MgFe6Ge6 (P6/mmm): calculated and measured properties

Lattice constant a: calculated: GGA-PBE 5.037 Å; r²SCAN 5.049 Å; GGA-PBEsol 4.962 Å | lab: 5.067 Å
Volume: calculated: CHGNet 0.3.0 (machine-learned potential) 13.73 Å³/atom; GGA-PBE 13.58 Å³/atom; GGA-PBEsol 12.93 Å³/atom; r²SCAN 13.84 Å³/atom | lab: 13.76 Å³/atom (diffraction)
Lattice constant c: calculated: GGA-PBE 8.055 Å; r²SCAN 8.182 Å; GGA-PBEsol 7.885 Å | lab: 8.045 Å (diffraction); 8.047 Å